Calculated properties

Crystal; Space group; Case; Method; Calculated band gap [eV]; experimental value
monoclinic CdIn2Se4; C2, monoclinic; -; revPBE; 1.06; CdIn2Se4 (P-42m): band gap = 1.55 eV (photocurrent spectral response in a photoelectrochemical cell)
cubic BaSrTi2O6; Fm-3m, cubic; -; r2SCANh; 3.07; Ba0.5Sr0.5TiO3 (alloy, Pm-3m): optical gap = 3.2 eV (film, spin-coated at 8000 rpm on Si, annealed at 850 C, Tauc plot from reflectance)
orthorhombic Li4TeSeO8; Amm2, orthorhombic; -3% biaxial strain parallel to (001); HSE06@PBE; 4.27; -
cubic BaCl2; -; uniaxial strain ε = -1.5% along [001]; HSE06@PBE; 6.69; -
hexagonal WNbS4; P-6m2, hexagonal; -; DFT-PBEsol; 0.00; -
trigonal InAlN2; P3m1, trigonal; -; DFT-HSE06; 1.25; Al0.5In0.5N (alloy, wurtzite, P63mc): optical gap = 2.56 eV (film, sputtered on sapphire, degenerate n-type 10^20-10^21 cm-3, Burstein-Moss shifted)
In2S3; -; sheet; DFT-PBE; 1.12; -
RbCl; Pm-3m; +1.2% uniaxial strain along [110]; DFT-PBEsol; 4.90; unstrained RbCl (rocksalt, Fm-3m): band gap = 8.2 eV (80 K, direct, Γ15(3/2)-Γ1 interband threshold, optical absorption)
orthorhombic Ga2AlAsSb2; Imm2, orthorhombic; -; DFT-PBEsol; 0.52; -
AlB3N2Sb2; Pmm2; -; rev-vdW-DF2; 0.00; -
MnCr2O4; F-43m; +2% biaxial strain in the (001) plane; DFT-HSE06; 3.66; unstrained MnCr2O4 (Fd-3m): band gap = 2.5 eV (single crystal, 10 K, optical conductivity onset from reflectivity)
Al2O3; Pna21; -; DFT-HSE06; 7.01; Al2O3 (phase not stated): band gap = 8.7 eV
trigonal ZnHgS2; P3m1, trigonal; constrained to the CdHgS2 lattice; HSE06@PBE; 1.01; -
tetragonal Ba2PbHf3O9; P4/mmm, tetragonal; -; PBE0@PBE; 5.52; -
orthorhombic NbTi3Si4; Pmmm, orthorhombic; +1.5% biaxial strain parallel to (100); DFT-PBE; 0.00; -
WNbC2; R-3m; -; DFT-PBE; 0.00; -